First-principles data

GW (G0W0 from r²SCAN) run on tetragonal GaAl₂N₃ (P4/nmm), P-for-N substitution (P_N) (next to 5 Al and 1 Ga), 1 in 24 finished: calculated largest energy gap near the Fermi level = 2.704 eV, calculated occupied-unoccupied gap = 2.704 eV; vs lab value: GaAl2N3 (alloy, P63mc): band gap = 4.87 eV (film, optical transmittance and reflectance)
r²SCAN+D4 run on tetragonal Ag₂InBS₄ (I4̄), (100) slab, 5.5 Å film finished: IP = 5.58 eV
r²SCAN+SOC run on cubic PtPdCu₂ (Fm3̄m), (110) slab, 10.5 Å film finished: surface energy per unit area = 1.71 J/m²
r²SCAN+SOC run on cubic MgAuIn (F4̄3m) finished: N(E) within ~0.2 eV of E_F = 0.381 states/eV per atom, average Fermi velocity = 10.72 10⁵ m/s